Computed values

Fe5O8 [No. 5] was studied in DFT-r2SCAN, where its largest atomic moment equals 3.87 μB, its magnetisation equals 0.00 T and its lead of parallel spins over the best other order equals -226 meV per magnetic atom.

As measured, Ni3Pb2S2 (R-3m) has a volume of 17.51 Å³/atom (diffraction). Within DFT-r2SCAN, shandite (Ni3Pb2S2) is found to have a volume of 17.8 Å³ per atom.

Within r2SCAN+U, CdF4Fe [No. 109] is found to have a largest atomic moment of 3.49 μB, a magnetisation of 0.00 T and a lead of parallel spins over the best other order of -8.7 meV per magnetic atom.

CrO6Rb3Sc2 [No. 12] was studied in DFT-r2SCAN, where its density equals 4.86 g/cm³, its energy above competing phases equals 35 meV/atom and its cohesive energy equals 5.18 eV/atom.

AsF4Li [No. 5] was studied in DFT-r2SCAN, where its density equals 2.80 g/cm³, its energy above competing phases equals 60 meV/atom and its cohesive energy equals 3.84 eV/atom.

Within DFT-r2SCAN, MgPt4Zn3 [No. 123] is found to have a shear modulus of 71 GPa and a Young's modulus of 188 GPa.

Within DFT-r2SCAN, RbCoS2 [R-3m] is found to have a density of 4.47 g/cm³, an energy above competing phases of 101 meV/atom and a cohesive energy of 3.59 eV/atom.

Hf2NiTe2 [No. 194] was studied in r2SCAN+rVV10, where its net moment equals 0.16 μB per atom.